Calculated properties

Cs2RbAsF6 in Fm-3m was studied in HSE06, where its onset of strong absorption (10 per μm) equals 5.863 eV, its reflectance at 589 nm equals 4.635 %, its refractive index at 589 nm equals 1.549, its extinction coefficient at 589 nm equals 0.000, its refractive index at 193 nm equals 2.118 and its extinction coefficient at 193 nm equals 0.599.
Within r2SCANh, Zr2N2Te in Immm (+3% biaxial strain in the (001) plane) is found to have an onset of strong absorption (10 per μm) of 2.851 eV, a reflectance at 589 nm of 28.03 %, a refractive index at 589 nm of 3.249, an extinction coefficient at 589 nm of 0.051, a refractive index at 193 nm of 2.006 and an extinction coefficient at 193 nm of 1.477.
Within HSE12, CaHfS3 in R-3 is found to have an onset of strong absorption (10 per μm) of 3.791 eV, a reflectance at 589 nm of 18.42 %, a refractive index at 589 nm of 2.503, an extinction coefficient at 589 nm of 0.000, a refractive index at 193 nm of 2.284 and an extinction coefficient at 193 nm of 1.175.
Within PBEsol, NaLi2AcP2 in P-3m1 (+1.6% uniaxial strain along [0001]) is found to have an onset of strong absorption (10 per μm) of 1.401 eV, a reflectance at 589 nm of 37.57 %, a refractive index at 589 nm of 3.604, an extinction coefficient at 589 nm of 1.376, a refractive index at 193 nm of 1.057 and an extinction coefficient at 193 nm of 2.266.
Within r²SCAN, Ba₂TiGeO₆ in P4/mmm, tetragonal is found to have an onset of strong absorption (10 per μm) of 3.351 eV, a reflectance at 589 nm of 17.57 %, a refractive index at 589 nm of 2.443, an extinction coefficient at 589 nm of 0.000, a refractive index at 193 nm of 2.054 and an extinction coefficient at 193 nm of 0.523.
InScB₂N₄ in P3m1, trigonal (fixed InAlB₂N₄ cell) was studied in r²SCAN, where its onset of strong absorption (10 per μm) equals 3.331 eV, its reflectance at 589 nm equals 20.90 %, its refractive index at 589 nm equals 2.678, its extinction coefficient at 589 nm equals 0.122, its refractive index at 193 nm equals 2.471 and its extinction coefficient at 193 nm equals 1.092.
Sc2TaNbO8 in P2 was studied in r²SCAN, where its onset of strong absorption (10 per μm) equals 4.485 eV, its reflectance at 589 nm equals 15.58 %, its refractive index at 589 nm equals 2.304, its extinction coefficient at 589 nm equals 0.000, its refractive index at 193 nm equals 2.357 and its extinction coefficient at 193 nm equals 1.607.
As₄GeS₈ in F4̄3m, cubic (at p = 4.5 GPa) was studied in PBEsol, where its onset of strong absorption (10 per μm) equals 1.586 eV, its reflectance at 589 nm equals 38.18 %, its refractive index at 589 nm equals 4.147, its extinction coefficient at 589 nm equals 0.585, its refractive index at 193 nm equals 1.341 and its extinction coefficient at 193 nm equals 2.333.
Within DD-RSH-CAM, Ag₂AsOF₅ in Imm2, orthorhombic (-2% (001) biaxial strain) (remark: doubtful: the result may have an error that comes from the set-up or the analysis) is found to have an onset of strong absorption (10 per μm) of 8.433 eV.
zinc telluride in P4₂/mnm, tetragonal ([110], [001] shear strain component = +3%) was studied in HSE06, where its onset of strong absorption (10 per μm) equals 3.371 eV, its reflectance at 589 nm equals 22.69 %, its refractive index at 589 nm equals 2.819, its extinction coefficient at 589 nm equals 0.003, its refractive index at 193 nm equals 2.166 and its extinction coefficient at 193 nm equals 2.266. In experiments on unstrained ZnTe (F-43m), the refractive index is 2.719 (at 2000 nm, 293 K, recommended fit to published measurements).
SnSi₅N₈ in Pm, monoclinic ([010], [001] shear strain component = +6.75%) was studied in PBEsol, where its onset of strong absorption (10 per μm) equals 4.229 eV, its reflectance at 589 nm equals 15.07 %, its refractive index at 589 nm equals 2.269, its extinction coefficient at 589 nm equals 0.000, its refractive index at 193 nm equals 2.729 and its extinction coefficient at 193 nm equals 0.781.
Within HSE06, Mg2Ta2O7 in C2/m (-1% uniaxial strain along [100]) is found to have an onset of strong absorption (10 per μm) of 6.102 eV, a reflectance at 589 nm of 8.908 %, a refractive index at 589 nm of 1.851, an extinction coefficient at 589 nm of 0.000, a refractive index at 193 nm of 2.527 and an extinction coefficient at 193 nm of 0.467.